DFT results

Q: What does DFT (r2SCAN) give for CaZr₅C₃ (C2/m)?
A: The formation energy is -0.7 eV per atom.

Task: estimate the r2SCAN+rVV10 result for CrFe3As3 (P21/m).
Answer: formation energy -0.1 eV per atom

Task: estimate the DFT (r2SCAN) result for Mn₂CoGe (Cm).
Answer: formation energy -0.1 eV per atom

Q: What does DFT (r2SCAN) give for BaMnPd₆ (Fm-3m)?
A: The formation energy is -0.2 eV per atom.

Q: What does DFT (r2SCAN) give for Sc₆Ir₂B (P4₂/mmc)?
A: The formation energy is -0.7 eV per atom.

Q: What does r2SCAN+rVV10 give for Cu₅GaO₃S (Pc)?
A: The formation energy is -0.8 eV per atom.

Task: estimate the DFT-PBEsol result for Mn₂GeC (P6₃/mmc).
Answer: formation energy -0.1 eV per atom

Q: What does r2SCAN+rVV10 give for ScMn₃P₃ (P2₁/m)?
A: The formation energy is -0.8 eV per atom.

Q: What does hybrid DFT (HSE06) give for pyrite-type germanium dioxide?
A: The formation energy is -1.4 eV per atom.
In the lab, GeO2 (quartz type, P3121) shows a formation enthalpy of -131.7 kcal/mol.

Task: estimate the DFT (r2SCAN) result for Sc₂V₂O₇ (Fd-3m).
Answer: formation energy -3.1 eV per atom

Task: estimate the DFT (r2SCAN) result for Ba2ThZr4N8 (I4/mmm).
Answer: formation energy -1.7 eV per atom

Task: estimate the r2SCAN+rVV10 result for Y₃RuSb₆ (R-3m).
Answer: formation energy -0.7 eV per atom

Task: estimate the DFT (r2SCAN) result for Ta₂O₂N (P-3).
Answer: formation energy -2.2 eV per atom

Q: What does DFT (r2SCAN) give for CoIrZn2 (I4/mmm)?
A: The formation energy is -0.1 eV per atom.

Q: What does DFT (r2SCAN) give for AuGaHfO₃ (P2₁/c)?
A: The formation energy is -2.4 eV per atom.

Task: estimate the r2SCAN+rVV10 result for La₂Sn₂O₅ (Cmme).
Answer: formation energy -2.6 eV per atom

Task: estimate the DFT (r2SCAN) result for BaTa₃Zn₅ (P-3m1).
Answer: formation energy -0.1 eV per atom

Q: What does DFT (r2SCAN) give for MgSi₃ (P2₁/c)?
A: The formation energy is 0.0 eV per atom.

Q: What does DFT (r2SCAN) give for Cs2ZnSn (P3121)?
A: The formation energy is -0.2 eV per atom.

Task: estimate the r2SCAN+U result for BaCoInO₄ (P2₁/m).
Answer: formation energy -2.0 eV per atom

Q: What does DFT (r2SCAN) give for CaSc₅Ni₃P₃S₃ (Cmc2₁)?
A: The formation energy is -1.6 eV per atom.

Q: What does r2SCAN+rVV10 give for MgSb₅ (C2/m)?
A: The formation energy is 0.0 eV per atom.

Task: estimate the DFT (r2SCAN) result for Li3BaHoO4 (P21/m).
Answer: formation energy -2.7 eV per atom

Q: What does r2SCAN+rVV10 give for Te₂S₅ (C2)?
A: The formation energy is 0.0 eV per atom.

Task: estimate the r2SCAN+U result for NbV₂O₆ (P-1).
Answer: formation energy -2.7 eV per atom

Q: What does r2SCAN+rVV10 give for silver selenite (P2₁/c)?
A: The formation energy is -0.6 eV per atom.
Experimentally, it has a formation enthalpy of -365 kJ/mol.

Task: estimate the DFT (r2SCAN) result for Ti₇Ru₁₀Si₃ (R-3m) (non-spin-polarized).
Answer: formation energy -0.9 eV per atom

Task: estimate the r2SCAN+rVV10 result for YPSe₃ (P2₁/c).
Answer: formation energy -1.1 eV per atom

Task: estimate the r2SCAN+rVV10 result for rubidium lead trichloride (R3m).
Answer: formation energy -1.7 eV per atom

Task: estimate the DFT (r2SCAN) result for Sr₂AlIrS₅ (Pnma).
Answer: formation energy -1.4 eV per atom

Task: estimate the DFT (r2SCAN) result for Cu₃VO₆ (P-1).
Answer: formation energy -1.3 eV per atom

Q: What does DFT (r2SCAN) give for half-Heusler ThPtSn?
A: The formation energy is -1.2 eV per atom.